Calculated properties

HSE06@PBE predicts that the (10-10) surface of wurtzite GaAs (P63mc) (10.3 Å film) has an electron affinity of 3.60 eV. Experiment gives GaAs (cubic, F-43m) an electron affinity of 4.07 eV.
HSE06@PBE predicts that the zincblende GeSi (110) surface (11.9 Å slab, dangling bonds saturated with H) has an electron affinity of 3.23 eV.
LAK gives the As$_2$In$_5$Sb$_3$ (100) surface (No. 119) (thickness t = 6.9 Å) an electron affinity of 4.27 eV.
LDA predicts that a film, in (001) orientation, of AlN (about 10 Å thick, with indium in place of the outermost aluminum) has an electron affinity of 1.81 eV.
RPBE gives the (100) surface of CSi2 (Imm2) (8.0 Å film) an electron affinity of 4.89 eV.
LDA predicts that a sheet of SnBiSbSe4 (R3m) (2 layers) (remark: doubtful) has an electron affinity of 5.22 eV.
r²SCAN predicts that the C$_5$Ge (11$\bar{2}$0) surface (No. 156) (thickness t = 5.5 Å) has an electron affinity of 4.99 eV.
revPBE+D3(BJ) predicts that the β-Ga$_2$O$_3$ (100) surface (thickness t = 17.9 Å) has an electron affinity of 4.67 eV. When it is measured, the electron affinity is 4 eV (single crystal, (100) face, photoemission spectroscopy).
HSEsol gives a 2D sheet of Br$_3$Cl$_3$Cr$_2$ (remark: doubtful) an electron affinity of 4.30 eV.
PBEsol gives the (010) surface of SnSi3 (Fmm2) (4.8 Å film, hydrogen-capped) an electron affinity of 3.98 eV.
r2SCAN+D3(BJ) gives the B1 ClCs (001) surface (thickness t = 6.9 Å) an electron affinity of 0.62 eV.
PBEsol predicts that the delafossite CuLaO$_2$ (11$\bar{2}$0) surface (No. 166) (thickness t = 5.7 Å) has an electron affinity of 1.57 eV.
LDA predicts that a sheet of MgI2O6 (P3) (1 layer) (remark: doubtful) has an electron affinity of 6.36 eV.
PBE+D3(BJ) predicts that a 2D sheet of SSeZr (No. 156) (layer count 2) (remark: doubtful) has an electron affinity of 5.26 eV.
PBE gives the AlGaPSb (11$\bar{2}$0) surface (No. 160) (thickness t = 6.2 Å) an electron affinity of 4.84 eV.
r²SCAN predicts that a film, in (001) orientation, of BH$_4$Rb (~10 Å thick, indexed on the ordered crystal's axes) has an electron affinity of 0.48 eV.
PBEsol gives the rhombohedral AlBiO$_3$ (11$\bar{2}$0) surface (thickness t = 8.0 Å) an electron affinity of 3.64 eV.
r²SCAN predicts that the Al$_2$GeO$_7$Si (010) surface (No. 8) (thickness t = 11.8 Å) has an electron affinity of 3.71 eV.
PBEsol gives the CdKSb (100) surface (No. 129) (thickness t = 7.2 Å) an electron affinity of 3.12 eV.
WC predicts that the zincblende InSb (110) surface (thickness t = 9.2 Å) has an electron affinity of 3.69 eV. Experimentally, it has an electron affinity of 4.59 eV (single crystal, (110) face, photoelectric threshold minus gap).
PBE predicts that the AlAsGaP (010) surface (No. 26) (thickness t = 6.8 Å) has an electron affinity of 3.80 eV.
PBEsol predicts that a sheet of BiSbO2Br2 has an electron affinity of 4.88 eV.
PBEsol predicts that the (110) surface of HfZrO4 (I41/a) (7.1 Å film) has an electron affinity of 2.28 eV.
HSE06@PBE gives the BaCO$_3$ (001) surface (No. 62) (thickness t = 4.4 Å) an electron affinity of 0.82 eV.
HSE06+D3(BJ) predicts that the AsGaIn$_2$Sb$_2$ (010) surface (No. 44) (thickness t = 19.9 Å) has an electron affinity of 4.40 eV.
PBEsol gives the CsCl-type CsI (110) surface (thickness t = 15.9 Å) an electron affinity of 1.50 eV. In the lab, CsI (Pm-3m) shows an electron affinity of 0.1 eV.
LDA predicts that a 2D sheet of rhombohedral Bi$_2$Se$_3$ (thickness 1 layer) has an electron affinity of 5.37 eV.
HSE06 predicts that the Al$_2$GaSb$_3$ (11$\bar{2}$0) surface (No. 156) (thickness t = 6.6 Å) has an electron affinity of 4.62 eV.
PBEsol gives the BiK$_2$SbTe$_4$ (010) surface (No. 12) (thickness t = 6.7 Å) an electron affinity of 3.60 eV.
PBEsol predicts that a neutral vacant tungsten site (next to 5 S and 1 Se) in a sheet of S$_5$SeW$_3$ (27-atom supercell) (remark: doubtful) has an electron affinity of 5.19 eV.
PBE predicts that the wurtzite BrLi (10$\bar{1}$0) surface (thickness t = 7.2 Å) has an electron affinity of 2.11 eV.
PBE predicts that the GeO$_4$Si (100) surface (No. 113) (thickness t = 4.4 Å) has an electron affinity of 4.19 eV.